Calculated properties

compound & space group & case & functional & volume [Å³ per atom] & observed \\
\hline
AlB2-type HfB2 & P6/mmm & - & r²SCAN & 9.9 & volume 9.90 Å³/atom (diffraction) \\
anti-CdI2-type Ti2O & P-3m1 & - & HSE12s & 11.8 & - \\
TaNbCu3Ti3 & P4mm & - & r²SCAN & 15.2 & - \\
Rh-Co-Al compound Rh$_{2}$CoAl$_{3}$ & P4/mmm, no. 123 & - & GGA-PBEsol & 12.5 & - \\
silicon monophosphide (SiP) & P$\bar{3}$m1, no. 164 & (0001)-plane biaxial strain: +0.5% & r2SCAN+D3(BJ) & 20.5 & unstrained SiP (Cmc21): volume 20.64 Å³/atom (293 K, diffraction) \\
Mg-Hf-Ir-Al compound MgHfIrAl & F$\bar{4}$3m, no. 216 & - & PET-OMAD-S+D3(BJ) (machine-learned potential) & 15.7 & - \\
calcium magnesium selenide (CaMg$_{3}$Se$_{4}$) & Cm, no. 8 & uniaxially strained by -2.4% along [010] & vdW-DF-cx & 28.6 & - \\
KNaCd2BiAs & Imm2 & - & HISS+SOC & 29.3 & - \\
Nb$_{2}$CP$_{2}$ & C2/m, no. 12 & - & HSE06+D3(BJ) & 13.1 & - \\
cadmium cobalt phosphide (CdCo$_{2}$P$_{2}$) & I4/mmm, no. 139 & (100)-plane biaxial strain: +1.5% & optB88-vdW & 13.9 & - \\
HfTi3Mo2Pt2 & I4mm & +2.4% biaxial strain in the (110) plane & HSE & 16.6 & - \\
AuAl3P4 & P3m1 & - & GGA-PBEsol & 20.5 & - \\
Y-Pt-Ga compound Y$_{2}$PtGa$_{3}$ & Cm, no. 8 & - & GGA-PBEsol & 19.3 & - \\
radium beryllium phosphide (RaBe$_{2}$P$_{2}$) & I4/mmm, no. 139 & - & BEEF-vdW & 18.9 & - \\
ordered Cd$_{0.25}$Hg$_{0.75}$O & Pm, no. 6 & - & optB86b-vdW & 15.6 & - \\
Ni-Co-Sn compound NiCo$_{2}$Sn$_{2}$ & P3m1, no. 156 & - & LDA & 14.5 & - \\